First-principles data

crystal	symmetry	case	method	remark	result	expt.
Ge1 In1 Mn2	I4mm, no. 107	-	AM05	doubtful: the result may owe much to the strain of another method's geometry	density of states N(E) averaged over approximately EF ± 0.2 eV 0.723 states/eV per atom; mean Fermi speed 3.759 10⁵ m/s; spin polarisation of the electronic states near the Fermi level -22.00 %; maximum local spin moment 3.253 μB	-
Br6 Ge1 K2 Pb1	R3, no. 146	pressure: 3 GPa	MS-B86bl	-	average volume per atom 32.9 Å3/atom	-
Fr2K2OI2	I4/mmm	-	optPBE-vdW	-	average volume per atom 42.2 Å3/atom	-
Ge1 Mg1 V1	P4/nmm, no. 129	-	LDA	-	formation energy -0.30 eV per atom	-
Ge1 N2 O1 Ti1	I4mm, no. 107	-	r²SCAN	-	mass density 4.002 g/cm³; average nearest-neighbour interatomic distance 1.845 Å; length of lattice vector a 3.702 Å; cell parameter along the c axis 9.963 Å; average Ge-site bond length (5 nearest neighbors) 1.919 Å	-
Hf6ZrTiPd4	I4mm	-	PET-MAD-S 1.6 (machine-learned potential)	-	B0 118 GPa	-
Li1 Nb1 Os1 Sn1	F-43m, no. 216	-	GGA-PBEsol	-	average volume per atom 15.6 Å3/atom	-
C1 N5 Ti4 V2	P3m1, no. 156	-	PET-OMAD-S (machine-learned potential)	-	lowest zone-centre optic mode frequency (negative when imaginary) 91.04 cm-1	-
As2 Ga4 In1 N2 Sb1	Cm, no. 8	-	PET-OMAD-S (machine-learned potential)	-	polycrystalline transverse sound velocity 2.599 km/s; elastic Debye temperature θD 321.8 K	-
Cu1 Si1 Sn2 Sr1	I4mm, no. 107	-	GGA-PBEsol	without LO-TO splitting	highest phonon wavenumber at q = 0 (without LO–TO splitting) 328 cm-1	-
Ge1 Si2 Sn1	P3m1, no. 156	-	PET-OMat-S (machine-learned potential)	-	average volume per atom 24.7 Å3/atom	-
BaSr2CaZn	P4/mmm	-	GGA-PBEsol	doubtful	unscreened plasma energy averaged over polarisation directions 2.265 eV; (ρλ)_avg over directions 27.52 10⁻¹⁶ Ω m²	-
lead telluride	P63/mmc, no. 194	-	LDA	-	average volume per atom 32.7 Å3/atom	PbTe (Fm-3m): volume = 33.61 Å³/atom (298 K, diffraction)
C3 O1 Ta4	Pm-3m, no. 221	-	GGA-PBEsol	-	average volume per atom 10.9 Å3/atom	-
CaRhGa	P4/nmm	-	LDA	-	calculated energy band gap 0.00 eV	-
Hf2ZrInC	P4/mmm	on the lattice of Hf2TiInC	rev-vdW-DF2	-	density of states N(E) averaged over approximately EF ± 0.2 eV 0.513 states/eV per atom	-